Experimentally, CsDyZnTe3 (Cmcm) has a band gap of 2.12 eV (approximate value). According to HSE, orthorhombic CsDyZnTe$_{3}$ [Cmcm] (remark: 4f levels left out) has a calculated E$_{gap}$ of 2.06 eV.

According to r²SCAN, monoclinic Cu$_{2}$C$_{5}$NH$_{4}$SCl [Pc] has a calculated E$_{gap}$ of 1.60 eV.

At the HSE level, monoclinic CuC$_{32}$N$_{8}$Cl$_{16}$ [C2/m] shows a calculated E$_{gap}$ of 1.18 eV.

According to HSE, trigonal PbRhIO$_{6}$ [P312] has a calculated E$_{gap}$ of 2.49 eV.

At the HSE level, francium copper zirconium sulfide (FrCuZrS3) [Cmcm, No. 63] shows a calculated E$_{gap}$ of 1.52 eV.

At the r2SCAN+rVV10 level, hexagonal Cs$_{3}$ReCl$_{8}$ [P6$_{3}$mc] shows a calculated E$_{gap}$ of 0.15 eV.

According to HSE, rhombohedral HgCdBr$_{2}$ [R-3m] has a calculated E$_{gap}$ of 2.07 eV.

At the HSE level, monoclinic Rb$_{2}$In$_{2}$As$_{2}$O [C2/m] shows a calculated E$_{gap}$ of 1.60 eV.

At the HSE level, tetragonal CuFeAlSe$_{4}$ [P4$_{1}$22] shows a calculated E$_{gap}$ of 0.00 eV.

According to HSE, cubic YRhTe [F-43m] has a calculated E$_{gap}$ of 0.89 eV.

At the HSE level, monoclinic RaFeF$_{6}$ [C2/m] shows a calculated E$_{gap}$ of 1.93 eV.

According to r²SCAN, monoclinic MnZn$_{3}$Ga [C2/c] has a calculated E$_{gap}$ of 0.00 eV.

According to HSE, orthorhombic Ba$_{2}$ScGaO$_{5}$ [Imma] has a calculated E$_{gap}$ of 4.42 eV.

At the HSE level, monoclinic Eu(NO$_{3}$)$_{3}$ [P2$_{1}$/c] shows a calculated E$_{gap}$ of 2.82 eV.

When RuTe2 (Pa-3) is measured, the band gap is 0.39 eV (single crystal, optical absorption). According to HSE, pyrite-type ruthenium ditelluride has a calculated E$_{gap}$ of 0.74 eV.

According to HSE, orthorhombic SmTbS$_{3}$ [Pnma] (remark: 4f levels left out) has a calculated E$_{gap}$ of 1.50 eV.

According to r²SCAN, YScRu [P-62m] has a calculated E$_{gap}$ of 0.00 eV.

At the r²SCAN level, LaSc4Mg5 [P4/mmm] shows a calculated E$_{gap}$ of 0.00 eV.

According to HSE, rhombohedral Ba$_{2}$UTaS$_{6}$ [R-3m] has a calculated E$_{gap}$ of 0.00 eV.

At the HSE level, rhombohedral BaPtF$_{6}$ (barium hexafluoroplatinate) [R-3m] shows a calculated E$_{gap}$ of 4.80 eV.

According to HSE, tetragonal Sc$_{2}$O [I4$_{1}$/amd] has a calculated E$_{gap}$ of 0.00 eV.

At the r²SCAN level, orthorhombic Ca$_{2}$Pt$_{2}$Ge [Fdd2] shows a calculated E$_{gap}$ of 0.00 eV.

According to HSE, hexagonal Li$_{3}$Sc$_{3}$SnGe$_{2}$ [P-62m] has a calculated E$_{gap}$ of 0.00 eV.

According to HSE, Rb2BaCdAs2 [Pmc21] has a calculated E$_{gap}$ of 0.78 eV.

At the r²SCAN level, monoclinic Li$_{2}$Sr$_{2}$ZrS$_{5}$ [C2/m] shows a calculated E$_{gap}$ of 1.18 eV.

According to HSE, monoclinic Sr$_{6}$P$_{3}$S [P2$_{1}$/c] has a calculated E$_{gap}$ of 0.00 eV.

According to HSE, C14H14N2NiO5S2 [P-1] has a calculated E$_{gap}$ of 4.19 eV.

At the HSE level, orthorhombic LaNiB$_{3}$O$_{7}$ [Cmme] shows a calculated E$_{gap}$ of 5.12 eV.

According to r2SCAN+rVV10, PbCl3 [Pmmn] has a calculated E$_{gap}$ of 0.00 eV.

According to HSE, ordered Rb0.25K0.75F [Cmmm] has a calculated E$_{gap}$ of 8.03 eV.

At the HSE level, SrSc2Se4 [Pnma] shows a calculated E$_{gap}$ of 1.80 eV.

At the HSE level, Sr3IrN3 [P63/m] shows a calculated E$_{gap}$ of 0.00 eV.